Calculated properties

* CeNiV2O8 (P-3m1): r2SCAN+U hole effective mass in the ab plane 2.7 mₑ, mh* along c 6.3 mₑ
* CrAm₂TaO₆ (chromium americium tantalum oxide) (C2/m): r2SCAN+U size of the spin moment per chromium atom with spin-orbit interaction included 2.25 μB, size of the spin moment per americium atom with spin-orbit interaction included 5.91 μB, total spin moment (SOC included) 10.70 μB per formula unit
* Mn₂PdI₆ (manganese palladium iodide) (P-31m): DFT-HSE06 largest magnitude of the magnetisation integrated over one Mn-centred atomic sphere 4.62 μB, largest magnitude of the magnetisation integrated over one Pd-centred atomic sphere 1.01 μB
* YCoAl₅ intermetallic (P4/mmm): DFT-r2SCAN Bader volume averaged over Y sites 15.2 Å^3, Bader volume averaged over Co sites 30.8 Å^3, Bader volume averaged over Al sites 14.7 Å^3
* KSr₃RhO₆ (potassium strontium rhodium oxide) (R-3c): DFT-r2SCAN incompressibility 86 GPa
* Pd₄AlGe (palladium aluminum germanide) (Pmc2₁): DFT-r2SCAN bandwidth of hyperbolic dispersion 0.00 eV, mean imaginary part of the interband dielectric function from 800 to 2500 nm 40
* Mg₂SiO₄ (Fddd): DFT-r2SCAN B/G ratio 1.86, longitudinal wave speed cL 8.44 km/s, sound velocity vT (shear mode) 4.72 km/s, average sound speed v_avg 5.25 km/s, TD 716 K, minimum lattice thermal conductivity 2.1 W/(m K) [experiment: Mg2SiO4 (Pnma): mean speed of sound 5.553 km/s (measured elastic constants); Mg2SiO4 (forsterite, Pnma): transverse speed of sound 5.02 km/s (298 K, Voigt-Reuss-Hill average), Debye temperature 768 K (calorimetric, low-temperature heat capacity); Mg2SiO4 (olivine structure, Pnma): longitudinal speed of sound 8.5 km/s (polycrystal, bulk density 3.182 g/cm3)]
* AgSbF₆ (P4₂/mcm): DFT-HSE06 computed electronic band gap 3.70 eV
* ThCr2Si2-type LaCo₂P₂: r2SCAN+SOC magnetocrystalline anisotropy K -0.80 MJ/m³, magnetocrystalline anisotropy (MCA) -0.20 meV per magnetic atom
* Ca2Cu2Si3 (Cmcm): DFT-r2SCAN ε2^inter(3 eV) 14, ε2^inter(5 eV) 7.8
* Hf₈Sn intermetallic (I4/mmm): DFT-r2SCAN mean atomic volume 22.1 Å^3/atom
* GdZnTl (P63/mmc): DFT-r2SCAN logarithmic volume derivative of the magnetic moment -0.03, bulk modulus (K) 65.6 GPa
* CuHg₂GaSe₄ (copper mercury gallium selenide) (I-4): r2SCAN+rVV10 elastic shear modulus 19.9 GPa, Young's modulus 54.0 GPa, negative ratio of transverse to axial strain 0.35, ρ_calc 7.07 g/cm3, bulk modulus (K) 61.8 GPa, Ranganathan–Ostoja-Starzewski anisotropy index 1.1
* C₃₄H₃₂N₂O₄ (P-1): r2SCAN+rVV10 heat of formation -0.17 eV/atom
* CsGeH (P2₁/m): r2SCAN+rVV10 shifted to the HSE06 gap computed blueshift of the absorption onset from the bandgap 0.48 eV, photon energy at which the direct absorption coefficient reaches 10 μm⁻¹ 1.89 eV, maximum theoretical PV efficiency for a 0.5-micrometer-thick absorber (direct absorption only) 18.9 %
* Cs₂CuAsO₄ (P2₁/m): DFT-r2SCAN EFG tensor eigenvalue Vzz for Cu -9.61 ×10²¹ V/m², quadrupole asymmetry parameter for copper 0.41, magnitude of the Cu quadrupole coupling constant 51.1 MHz, highest-frequency Cu NQR line 26.3 MHz, EFG tensor eigenvalue Vzz for As -6.53 ×10²¹ V/m², quadrupole asymmetry parameter for arsenic 0.84